Within GGA-PBE, the (010) LuRuB₄ surface (Pbam) (5.7 Å film) is found to have a calculated band gap of 0.00 eV.

the (010) AlBN₂ surface (Pmc2₁) (15.0 Å film) was studied in GGA-PBEsol, where its calculated smallest direct gap equals 2.129 eV.

Ti₂BC (P2₁/m) was studied in GGA-PBEsol, where its shortest distance between two atoms equals 1.792 Å.

Within GGA-PBE, the (112̄0) BeTiB surface (P6̄m2) (6.6 Å film) is found to have a surface energy of 3.29 J/m2.

the (100) InAl₂As₃ surface (I4̄m2) (8.2 Å film) was studied in GGA-PBEsol, where its electron affinity equals 4.20 eV.

Within GGA-PBE, the (112̄0) ordered Ta₀.₅Nb₀.₅C surface (P6̄m2) (9.2 Å film) is found to have a work function of 4.14 eV.

Within vdW-DF-cx, a neutral C vacancy (v(C)) (site 1 of 2) in graphite (C) (P6₃/mmc) (36-atom cell) (remark: doubtful: the moment doesn't fit the electron count, so bands are partly filled on this k-mesh) is found to have a calculated gap between filled and empty levels of 0.000 eV.

The (11-20) surface of InAlS3 (R3c) (12.6 Å film) was studied in PBE+D3 (remark: doubtful: it includes the strain energy of another functional's geometry), where its surface energy equals 0.70 J/m2.

Ga₃Sc₂AlPN₅ (P3) was studied in MACE-MPA-0 (machine-learned potential), where its formation energy equals -0.95 eV/atom.

the (112̄0) InBP₂ surface (R3m) (7.3 Å film) was studied in GGA-PBE (remark: doubtful: it includes the strain energy of another functional's geometry), where its surface energy equals 0.07 J/m2.

A nanosheet of ordered PtSSe₀.₅Te₀.₅ (P3m1) (2 layers) was studied in GGA-PBE (remark: doubtful), where its density of states within about 0.2 eV of the Fermi level equals 0.151 states/eV per atom.

the (010) ordered Ga₀.₇₅Al₀.₂₅As surface (Cm) (4.1 Å film) was studied in GGA-PBEsol, where its ionization energy equals 5.61 eV.

A nanosheet of PbHgTe₂ (R3m) (1 layer) was studied in PBE+D3(BJ), where its hole mass (harmonic mean over directions) equals 0.103 m_e.

A (110) surface slab of Cd₂As₂O₇ (about 11 Å thick, with Se for the outermost O) was studied in r²SCAN, where its ionization energy equals 6.66 eV.

Within GGA-PBE, the (100) surface of B3N2As (Imm2) (8.6 Å film) is found to have an electron affinity of 4.19 eV.

BiSb₃Se₄Te₂ (Pm) was studied in SevenNet-l3i5+D3(BJ) (machine-learned potential), where its bulk modulus equals 37 GPa.

Within PBE+rVV10L, a nanosheet of MgP₂TiS₆ (C2) (1 layer) (remark: not the ground state; doubtful: the smearing may have much effect on the result) is found to have a density of states at the Fermi level of 0.284 states/eV per atom, a spin polarisation near the Fermi level of 46.25 % and a largest spin moment on one atom of 1.293 μB.

the (101̄0) 2H-AlP surface (13.5 Å film) was studied in MS2 (remark: doubtful: it includes the strain energy of another functional's geometry), where its surface energy equals 0.94 J/m2.

Within PW91, the (100) tetragonal HfO₂ surface (9.0 Å film) is found to have a calculated smallest direct gap of 3.320 eV. Measurements on bulk HfO2 (monoclinic, P21/c) find a smallest direct gap of 5.61 eV (powder, 300 K, diffuse reflectance).

A neutral Sn-on-Cu antisite in MgCu4Sn (F-43m) (24-atom cell) was studied in GGA-PBEsol, where its mean outward shift of the defect site's first shell of neighbours equals 0.069 Å and its largest shift of a host atom equals 0.156 Å.

Li2AgAlN2 (Pmn21) was studied in GGA-PBE, where its lattice constant a equals 3.218 Å, its lattice constant b equals 8.269 Å, its lattice constant c equals 4.843 Å, its density equals 4.555 g/cm³, its mean distance to the nearest neighbour equals 1.995 Å and its shortest distance between two atoms equals 1.847 Å.

Within r²SCAN, the (11-20) surface of wurtzite InSb (P63mc) (9.2 Å film) is found to have a surface energy of 0.38 J/m2.

Within r²SCAN, YSc₃AlGaN₆ (C2) is found to have a formation energy of -1.56 eV/atom.

Within RPBE, a (110) surface slab of InN (about 8 Å thick, with Ti for the outermost In) is found to have a work function of 3.26 eV.